Calculated properties

[DFT (r2SCAN)] Ta6Cd3Ag in Amm2: cell volume per atom = 18.7 Å³ per atom
[MACE-MPA-0 (machine-learned potential)] ordered ZnS0.5Se0.5 in P-4m2, at 3 GPa: cell volume per atom = 21.0 Å³ per atom
[hybrid DFT (HSE06)] CsAuS in Cmcm: cell volume per atom = 35.3 Å³ per atom
[hybrid DFT (HSE06)] NaCl-type InTe: cell volume per atom = 30.1 Å³ per atom; vs experiment: volume = 29.22 Å³/atom (diffraction)